First-principles data

formula	space group	system	functional	result	lab value
Cd3SeTe2	P-3m1	at 3 GPa	PBEsol	lattice constant a 4.076 Å; lattice constant c 10.16 Å; density 7.627 g/cm³; mean distance to the nearest neighbour 2.874 Å; shortest distance from Te to its first shell of neighbours 2.937 Å; longest distance from Te to its first shell of neighbours 2.954 Å	-
ordered Sn₀.₂₅Ge₀.₇₅	P3m1	+0.5% (112̄0) biaxial strain	r2SCAN	lattice constant a 4.174 Å; lattice constant c 6.917 Å; density 5.375 g/cm³; mean distance to the nearest neighbour 2.521 Å; shortest distance from Ge to its first shell of neighbours 2.479 Å; longest distance from Ge to its first shell of neighbours 2.672 Å	-
orthorhombic SiS₂	-	+2.4% (001) biaxial strain	PBE+D3(BJ)	lattice constant a 5.537 Å; lattice constant b 9.793 Å; lattice constant c 5.526 Å; density 2.044 g/cm³; mean distance to the nearest neighbour 2.143 Å; shortest distance from Si to its first shell of neighbours 2.143 Å	SiS2 (Ibam): a = 5.564 Å (structure determination, on the paper's own axes); unstrained SiS2 (Ibam): density 2020 kg/m³, or 2.02 g/cm³ (298 K)
AlGa₂NSb₂	I4̄m2	-	PBE	lattice constant a 3.979 Å; lattice constant c 17.38 Å; density 5.116 g/cm³; mean distance to the nearest neighbour 2.398 Å; shortest distance from Sb to its first shell of neighbours 2.617 Å; longest distance from Sb to its first shell of neighbours 2.654 Å	-